ordered Hf0.5Zr0.5Se2 (C2/m), atomically thin sheet, 1L by PBE0@PBE => electron affinity 4.4 eV
LiSiNO (Pca2_1), (100) surface plane, 7.9 Å thick layer by GGA-PBE => electron affinity 2.5 eV
In2AlP2As (P3m1), (11-20) surface plane, 6.1 Å thick layer by DFT-LDA => electron affinity 5.0 eV
InSbSe3 (R3m), atomically thin sheet, 2-layer slab by DFT-LDA (remark: doubtful) => electron affinity 5.5 eV
Ga3AlP2As2 (Cm), (010) surface, 7.9 Å film by RPBE => electron affinity 3.9 eV
GeSc2Te4 (I-4m2), (100) surface plane, 8.9 Å thick layer by SCAN => electron affinity 4.2 eV
hawleyite (CdS), (110) surface plane, 12.6 Å thick layer by HSE06@PBE => electron affinity 4.3 eV; vs observed: CdS (P63mc): electron affinity 4.8 eV (single crystal, photoemission)
rock-salt LiCl (Fm-3m), (110) surface plane, 9.0 Å thick layer by HSE06@PBE => electron affinity 1.3 eV